First-principles data

GFN1-xTB (tight binding) predicts that trigonal CoNi2Si6 (space group No. 164) (-4.5% equibiaxial strain in (0001)) (remark: doubtful: it relaxed to a cell whose proportions differ from the given one's by over 8%) has a mean atomic volume of 15.6 Å3/atom. MACE-MPA-0 (machine-learned potential) predicts that tetragonal Fe2PtNi9 (space group No. 123) (+1.5% equibiaxial strain in (100)) has a mean atomic volume of 11.7 Å3/atom. PET-OMAD-S (machine-learned potential) gives tetragonal BaSrHf2O6 (space group No. 123) (-0.8% equibiaxial strain in (110)) a strain energy of 1.855 meV per atom and a mean biaxial stress (tension positive) of -2.680 GPa. PBE+D3(BJ) gives triclinic CuC2N2S2 (space group No. 2) (+2% equibiaxial strain in (010)) a mean atomic volume of 17.3 Å3/atom. In experiments on unstrained CuC2N2S2 (P-1), the volume is 17.25 Å³/atom (300 K, diffraction). r2SCAN meta-GGA predicts that TaZrV2Si4 (space group Pmm2) has a N(E) within ~0.2 eV of EF of 0.600 states/eV per atom. DFT (PBE) gives rhombohedral Nd2Cr17C3 (space group No. 166) a mean atomic volume of 12.8 Å3/atom. PET-OMat-S (machine-learned potential) predicts that tetragonal Hf2Ni (space group No. 140) has a mean atomic volume of 17.8 Å3/atom. In the lab, Hf2Ni (I4/mcm) shows a volume of 17.95 Å³/atom (diffraction). DFT (PBEsol) gives NiCu3 (space group Cmmm) a ρ of 9.333 g/cm^3, an avg. NN distance rNN of 2.498 angstrom, an a of 5.028 angstrom, a cell length b of 7.017 angstrom, a unit-cell edge length c of 2.515 angstrom and an average distance from the Ni site to its 12 nearest neighbors of 2.503 angstrom. PW91 predicts that tetragonal cobalt disilicide (CoSi2) (space group No. 139) has a formation energy per atom of -0.05 eV/atom. Experimentally, CoSi2 (Fm-3m) has a formation enthalpy of -102.9 kJ/mol. LAK predicts that tetragonal Sr2ZrVO6 (space group No. 123) has a magnetic moment per atom of 0.10 Bohr magnetons per atom. rev-vdW-DF2 predicts that InI (space group Cmcm) has a calculated band-gap energy of 1.29 eV. r2SCAN meta-GGA gives InGeSbTe4 (space group I-4m2) (at 6 GPa) a mean atomic volume of 28.0 Å3/atom. DFT (PBEsol) predicts that cubic Au2Na (space group No. 227) has a mean atomic volume of 20.1 Å3/atom. In experiments on Au2Na (Fd-3m), the volume is 20.16 Å³/atom (diffraction). DFT-LDA gives Ce2SnS5 (space group Pbam) (+1% biaxial strain in the (100) plane) (remark: doubtful) a N(E) within ~0.4 eV of EF of 1.204 states/eV per atom and a near-EF spin polarization of 63.51 %. PET-OMat-S (machine-learned potential) gives tetragonal HfNbC2 (space group No. 123) a GH of 178.1 GPa, a VRH Young's modulus of 434.2 GPa, an elastic stiffness c11 of 488.5 GPa, an elastic stiffness c12 of 169.7 GPa, an elastic stiffness c13 of 112.0 GPa and an elastic stiffness c33 of 555.4 GPa. optB88-vdW predicts that InAlO3 (space group R32) (+1.5% uniaxial strain along [0001]) has a calculated band-gap energy of 2.23 eV. EAM (force field) predicts that monoclinic PtNi7 (space group No. 12) has a mean atomic volume of 11.1 Å3/atom. CHGNet 0.3.0 (machine-learned potential) predicts that tetragonal Ba2MgCrO6 (space group No. 123) has a mean atomic volume of 13.5 Å3/atom. PBE+D3(BJ) predicts that orthorhombic ordered W0.25Mo0.75Se2 (space group No. 25) (+1.2% shear deformation between [100] and [010]) has an avg. NN distance rNN of 2.526 angstrom, a minimum first-shell coordination distance d_min of W of 2.527 angstrom and a maximum first-shell bond length around tungsten of 2.533 angstrom. DFT (PBE) predicts that hexagonal tungsten trisulphide (WS3) (space group No. 191) (remark: doubtful: it includes the strain energy of another functional's geometry) has a ΔE relative to P4/ncc of 241.7 meV per atom. GFN1-xTB (tight binding) gives Ti6CN5 (space group P2/m) (-1.5% uniaxial strain along [010]) a strain energy of 1.729 meV per atom and a tension-positive uniaxial stress of -4.496 GPa. PBE+D3(BJ) gives trigonal ordered InSe0.75S0.25 (space group No. 156) (+0.75% equibiaxial strain in (0001)) a lattice strain Δd/d0 of the (0001) planes of -0.506 %. DFT (PBEsol) gives trigonal ordered Sn0.375Ge0.375Si0.25 (space group No. 156) (+1% equibiaxial strain in (11-20)) a N(E) within ~0.2 eV of EF of 0.079 states/eV per atom, a strain energy of 1.900 meV per atom and a mean biaxial stress (tension positive) of 1.230 GPa. DFT (PBEsol) gives monoclinic Hf2V2CN3 (space group No. 12) (+1% equibiaxial strain in (100)) a N(E) within ~0.2 eV of EF of 0.515 states/eV per atom, a strain energy of 3.389 meV per atom and a mean biaxial stress (tension positive) of 5.191 GPa. PET-OMAD-S+D3(BJ) (machine-learned potential) predicts that rhombohedral In2PBr (space group No. 160) has a bulk elastic modulus of 27 GPa. DFT (PBEsol) predicts that orthorhombic Fe2CoPd (space group No. 47) has an a of 2.675 angstrom, a cell length b of 3.405 angstrom, a unit-cell edge length c of 5.352 angstrom, a ρ of 9.438 g/cm^3 and an avg. NN distance rNN of 2.501 angstrom. r2SCAN meta-GGA gives monoclinic Hf2TiVO8 (space group No. 8) (uniaxial [001] strain of -0.75%) a mean atomic volume of 13.0 Å3/atom. rSCAN gives monoclinic VNb2CN2 (space group No. 5) a N(E) within ~0.2 eV of EF of 0.507 states/eV per atom. DFT-LDA predicts that zinc-blende cadmium(II) sulfide (space group No. 216) ((001)-plane biaxial strain: -1.5%, cell clamped out of plane) has a strain energy of 6.872 meV per atom and a mean biaxial stress (tension positive) of -2.317 GPa. DFT (PBEsol) gives SiO2 (space group Ima2) (remark: doubtful) an a of 9.978 angstrom, a cell length b of 8.527 angstrom and a unit-cell edge length c of 5.104 angstrom. DFT (PBEsol) predicts that orthorhombic WSnS4 (space group No. 65) (at 3 gigapascals) has an a of 7.873 angstrom, a cell length b of 7.974 angstrom, a unit-cell edge length c of 3.868 angstrom, a ρ of 5.892 g/cm^3 and an avg. NN distance rNN of 2.383 angstrom. DFT (PBE) predicts that orthorhombic ZnNi2O4 (space group No. 74) has a mean atomic volume of 10.2 Å3/atom.